Computed values

Within r2SCAN meta-GGA, MgTl2C2 (space group P-3m1, No. 164) is found to have a DOS within ~0.2 eV of EF of 0.338 states/eV per atom.
As measured, unstrained Ba3SrNb2O9 (P63/mmc) has a volume of 16.33 Å³/atom (diffraction). Within r2SCAN meta-GGA, Ba3SrNb2O9 (space group P63/mmc, No. 194) (-0.75% biaxial strain in the (0001) plane) is found to have a cell volume per atom of 17 Å3/atom.
β-sodium hydrogen sulfate was studied in PBE0@PBE, where its calculated band gap equals 8.6 eV.
NiPt (space group Pm-3m, No. 221) was studied in GGA-PBE, where its DOS within ~0.2 eV of EF equals 1.655 states/eV per atom and its E − E(P4/mmm) equals 81.89 meV per atom.
A sheet of tin disulfide (+3% biaxial strain in its plane) was studied in PET-OMat-S+D3(BJ) (machine-learned potential), where its strain energy Es equals 18.13 meV per atom and its average in-plane stress (tensile positive) equals 2.327 N/m.
In3GaSb2P2 (space group Cmm2) was studied in PET-OMAD-S (machine-learned potential), where its cell volume per atom equals 28 Å3/atom.
niobium monohydride (space group I4/mmm, No. 139) (+0.75% biaxial strain in the (001) plane) was studied in r2SCAN meta-GGA, where its DOS within ~0.2 eV of EF equals 0.377 states/eV per atom, its mean carrier speed at the Fermi energy equals 6.012 10⁵ m/s, its strain energy Es equals 0.711 meV per atom and its direction-averaged in-plane stress σip (positive for tension) equals 2.190 GPa.
Within r2SCAN meta-GGA, In3AlN2As2 (space group Cmm2) (on the lattice of In3AlN2P2) is found to have a DOS within ~0.2 eV of EF of 0.100 states/eV per atom.
CsCl-type LaHg (space group Pm-3m) was studied in WC, where its calculated band gap equals 0.0 eV.
ScZr2C3 (space group I4/mmm, No. 139) was studied in BLYP, where its calculated band gap equals 0.0 eV.
Sr2TiMnO6 (space group P4/mmm) (+1.6% biaxial strain in the (001) plane, other dimensions held) was studied in GGA-PBEsol (remark: not the ground state), where its net magnetization equals 0.3 μB per atom.
NiSn (space group Pnma, No. 62) (-1.5% uniaxial strain along [001]) was studied in GGA-PBEsol, where its frequency of the lowest Γ-point optical mode (negative values denote imaginary frequencies) equals 88.63 cm-1.
Within GGA-PBE, zinc-blende SiGe (space group F-43m) (+1.2% biaxial strain in the (110) plane) is found to have a cell volume per atom of 23 Å3/atom.
PbAl2HfO6 (space group P4/mmm, No. 123) was studied in HSE06@PBE, where its calculated band gap equals 3.5 eV.
LiAgTaNbO6 (space group R3, No. 146) was studied in GGA-PBE, where its calculated band gap equals 2.2 eV.
Within PET-OMAD-S (machine-learned potential), cubic Ba2BiTaO6 is found to have a cell volume per atom of 16 Å3/atom.